DFT results

Task: estimate the PBEsol result for a (100) slab of In2AlAs3 (indium aluminum arsenide) (space group Imm2, orthorhombic) (6.3 Å film).
Answer: ionization potential 5.1 eV

Task: estimate the PBEsol result for Sr2HfTiO6 (space group I4/m) (remark: doubtful).
Answer: electron effective mass 0.78 m_e

Task: estimate the PBE result for a (110) slab of NiSi2 (nickel disilicide) (space group Fm-3m, cubic) (7.6 Å film) (remark: doubtful: it includes the strain energy of another functional's geometry).
Answer: surface energy 1.1 J/m2

Task: estimate the PBEsol result for a neutral Te vacancy (site 3 of 3) in monoclinic NbTe2 (space group C2/m) (27-atom cell, Nb-rich).
Answer: formation energy 2.3 eV

Measurements on SnO (P4/nmm) find a formation enthalpy of -286 kJ/mol (tetragonal).
Q: What does r2SCAN+D3(BJ) give for alpha-tin monoxide (remark: doubtful: it includes the strain energy of another functional's geometry)?
A: The formation energy is -1.5 eV/atom.

Task: estimate the PET-OMAD-S+D3(BJ) (machine-learned potential) result for a free-standing 2D crystal of InS (indium monosulfide) (space group P63/mmc, hexagonal) (2 layers).
Answer: cleavage energy 0.5 J/m2

Q: What does HSE06 give for BaPbTi2O6 (space group I4mm) (remark: doubtful: it includes the strain energy of another functional's geometry)?
A: The energy of mixing from BaTiO3 and PbTiO3 in the P4mm structure is 4.366 meV/atom.

Task: estimate the PBEsol result for a (110) slab of CaF2-type PtGa2 (6.3 Å film).
Answer: mean distance to the nearest neighbour 2.541 Å, distance between the film's outermost nuclei 4.200 Å and shortest distance between two atoms 2.521 Å

Experimentally, MgSiP2 (I-42d) has a band gap of 2.34 eV (chalcopyrite, UV-vis-NIR transmittance).
Task: estimate the HSE06@PBE result for chalcopyrite magnesium silicon phosphide.
Answer: calculated band gap 2.0 eV

Q: What does PBEsol give for the (100) surface of InAl2SbAs2 (space group Imm2) (10.5 Å film)?
A: The calculated band gap is 0.5 eV.

Task: estimate the r²SCAN result for a (11-20) slab of SrAlGe (strontium aluminum germanide) (space group P-6m2, hexagonal) (4.3 Å film).
Answer: work function 3.5 eV

Task: estimate the MACE-MPA-0+D3(BJ) (machine-learned potential) result for a free-standing 2D crystal of CdI2-type hafnium disulfide (4 layers).
Answer: cleavage energy 0.4 J/m2

Q: What does LDA give for a (100) film of CaN2 (about 9 Å thick, with Ba for the outermost Ca)?
A: The density of states within about 0.2 eV of the Fermi level is 0.510 states/eV per atom.

Q: What does MACE-MPA-0 (machine-learned potential) give for ordered Hf0.75Zr0.25O2 (space group P1, triclinic)?
A: The transverse speed of sound in a polycrystal is 3.176 km/s and the elastic Debye temperature is 463.2 K.

Q: What does PBEsol give for a (10-10) slab of FeSb (iron monoantimonide) (space group P63/mmc, hexagonal) (10.3 Å film)?
A: The mean distance to the nearest neighbour is 2.512 Å, the distance between the film's outermost nuclei is 8.981 Å and the shortest distance between two atoms is 2.437 Å.

Q: What does r²SCAN give for SnPt3SSe7 (space group Pm, monoclinic)?
A: The density of states within about 0.4 eV of the Fermi level is 0.157 states/eV per atom.

Q: What does PET-MAD-S 1.6 (machine-learned potential) give for ordered Zr0.5Ti0.5Sn (space group Pmn21, orthorhombic)?
A: The volume is 22 Å³/atom.

Task: estimate the PBEsol result for the (10-10) surface of InVC2 (space group P63mc) (8.9 Å film).
Answer: mean distance to the nearest neighbour 1.945 Å, distance between the film's outermost nuclei 7.433 Å and shortest distance between two atoms 1.817 Å

Q: What does r²SCAN give for Na2Zn2O3 (sodium zinc oxide) (space group P21/c, monoclinic)?
A: The calculated widest gap near the Fermi level is 1.574 eV and the calculated gap between filled and empty levels is 1.574 eV.

Task: estimate the PBEsol result for a (111) slab of vacancy-ordered double perovskite cesium tin(IV) chloride (6.0 Å film).
Answer: surface energy 0.1 J/m2

Q: What does PET-MAD-S 1.6 (machine-learned potential) give for a (11-20) slab of BaSi2 (barium disilicide) (space group P6/mmm, hexagonal) (12.3 Å film)?
A: The surface energy is 0.4 J/m2.

Q: What does PBE0@PBE give for Ge4SSe2Te (space group Pm, monoclinic)?
A: The calculated widest gap near the Fermi level is 1.553 eV and the calculated gap between filled and empty levels is 1.553 eV.

Q: What does PBE+D3(BJ) give for Sb substituting for Se in SnSSe (space group P63mc) (under +1.6% of biaxial strain in the (0001) plane (on the ordered crystal's own axes), 25% Sb)?
A: The calculated gap between filled and empty levels is 0.000 eV.

Task: estimate the rev-vdW-DF2 result for Sn substituting for In in InGa3Te4 (space group P3m1) (1 in 4).
Answer: density of states within about 0.4 eV of the Fermi level 0.109 states/eV per atom

Task: estimate the PBE result for GeSi2C2Sn (space group P3m1).
Answer: density of states within about 0.2 eV of the Fermi level 0.168 states/eV per atom

Q: What does PBE give for In_Ge (site 3 of 4) in Ge2SiN4 (space group Pm, monoclinic) (1 in 12) (remark: doubtful: the moment doesn't fit the electron count, so bands are partly filled on this k-mesh)?
A: The net spin moment of the cell is 0.714 μB and the largest spin moment on one atom is 0.149 μB.

Task: estimate the PBE0@PBE result for a (001) slab of rutile germania (4.3 Å film).
Answer: ionization potential 8.7 eV

Task: estimate the PBE+D3(BJ) result for NbBr4 (niobium tetrabromide) (space group C2/m, monoclinic).
Answer: formation energy -1.1 eV/atom

Task: estimate the PBE result for a (100) slab of D022 TaGa3 (3.8 Å film).
Answer: mean distance to the nearest neighbour 2.623 Å, distance between the film's outermost nuclei 2.924 Å and shortest distance between two atoms 2.606 Å

Task: estimate the PET-OMat-S (machine-learned potential) result for Al2Ga2SbAs3 (space group Cmm2, orthorhombic).
Answer: formation energy -0.3 eV/atom

Q: What does HSE06@PBE give for a (010) slab of CsGeBr2Cl (space group Cm, monoclinic) (4.0 Å film)?
A: The calculated smallest direct gap is 4.335 eV.

Q: What does HSE06 give for a (010) slab of YCN (space group C2/m, monoclinic) (7.4 Å film)?
A: The calculated smallest direct gap is 1.140 eV.